Computed values

We ran PBE on O2Zr (space group Pca2_1) (under biaxial strain of +2% in the (100) plane) and found that its conduction-band effective mass is 1.73 m₀. When MoSSe4Te3W3 (space group Pm) (sheared by +1.12% between the [100] and [010] axes) is calculated with HSE06, the calculated minimum vertical band gap is 1.249 eV. When CdO2Pb (space group P4/nmm) is calculated with HSE03, the calculated minimum vertical band gap is 2.287 eV. We ran HSE06@PBE on MgCdZn2S4 (space group Pm) (-1.5% biaxial strain in the (001) plane) and found that its calculated minimum vertical band gap is 2.929 eV. When GaGe2SbTe5 (space group P3m1) (under biaxial strain of -0.5% in the (0001) plane) is calculated with rev-vdW-DF2, the cell volume per atom is 28.2 Å3/atom. We ran PBEsol+D3 on AgCu4Al5 (space group C2/m) (+3.6% uniaxial strain along [010]) and found that its N(E) within ~0.2 eV of E_F is 0.220 states/eV per atom. We ran PBEsol on AlInSe3 (space group P6_3/mmc) and found that its enthalpy of formation is -0.54 eV atom⁻¹. When rutile HfO2 is calculated with SevenNet-l3i5 (machine-learned potential), the enthalpy of formation is -3.53 eV atom⁻¹. In experiments on HfO2 (phase not stated), the formation enthalpy is -1113 kJ/mol, or -3.845 eV/atom (298 K). We ran r2SCAN on LaLuO8Ta2 (space group P2) and found that its calculated bandgap energy is 4.49 eV. When an atomically thin sheet of MoS4W (ε_yy = +4.5%, other strain components zero, y in-plane and ⊥ shortest lattice vector) is calculated with PBE, the calculated bandgap energy is 1.23 eV. We ran HSE06@PBE on BeCdSi2P4 (space group I-4) (at 8 GPa) and found that its calculated bandgap energy is 1.91 eV. When GeMg2O6Si (space group Cc) (under biaxial strain of -1.2% in the (010) plane) is calculated with SevenNet-0 (machine-learned potential), the strain energy per atom is 2.045 meV per atom and the direction-averaged in-plane stress σ_ip (positive for tension) is -2.528 GPa. We ran PBE+D4 on In3P2Sb (space group P3m1) and found that its cell volume per atom is 28.8 Å3/atom. When LaO3Sc (space group P3m1) is calculated with MACE-MPA-0 (machine-learned potential) (remark: without LO-TO splitting), the highest phonon wavenumber at q = 0 (without LO–TO splitting) is 560 cm-1. We ran revPBE on Co3Rh (space group Cmmm) (under biaxial strain of -0.8% in the (010) plane) and found that its N(E) within ~0.2 eV of E_F is 1.280 states/eV per atom, its spin polarization near the Fermi level is -60.42 % and its maximum atom-resolved spin moment is 1.839 μB. When r-BN (space group R3m) is calculated with r2SCAN+rVV10, the cell volume per atom is 8.8 Å3/atom. In the lab, BN (F-43m) shows a volume of 5.91 Å³/atom (diffraction). When Sn5Ge4Si (space group Cm) (+2% uniaxial strain along [010]) is calculated with PET-OMat-S (machine-learned potential), the cell volume per atom is 29.7 Å3/atom. We ran PBEsol on HfSi2Ta (space group Cmmm) (remark: doubtful) and found that its avg. Fermi velocity v_F is 5.316 10⁵ m/s. We ran PBE+D3(BJ) on Se3TaTeW (space group P3m1) and found that its N(E) within ~0.2 eV of E_F is 0.634 states/eV per atom. We ran PET-OMat-S (machine-learned potential) on CoAl (space group P213) and found that its cell volume per atom is 12.1 Å3/atom. When Al2O5Si (space group C2/c) is calculated with PBEsol, the VRH shear modulus G is 145.0 GPa, the VRH Young's modulus is 362.1 GPa and the energy per atom referenced to the P-1 structure is 53.25 meV per atom. As measured, Al2O5Si (sillimanite, Pnma) has a shear modulus of 91.5 GPa (single crystal, 298 K, isotropic average) and a Young's modulus of 236 GPa (single crystal, isotropic average). When Ag2InMg (space group Fm-3m) (fixed LiAg2In cell) is calculated with PBEsol, the N(E) within ~0.2 eV of E_F is 0.193 states/eV per atom, the avg. Fermi velocity v_F is 14.55 10⁵ m/s, the orientationally averaged unscreened plasma frequency is 7.788 eV and the directionally averaged resistivity–mean free path product is 11.55 10⁻¹⁶ Ω m². We ran PBE on NbRu3Ta2 (space group P4/mmm) and found that its cell volume per atom is 16.1 Å3/atom. When PW (space group I4_1md) is calculated with MACE-MPA-0 (machine-learned potential), the lowest zone-center optical phonon frequency (negative if imaginary) is 116.3 cm-1.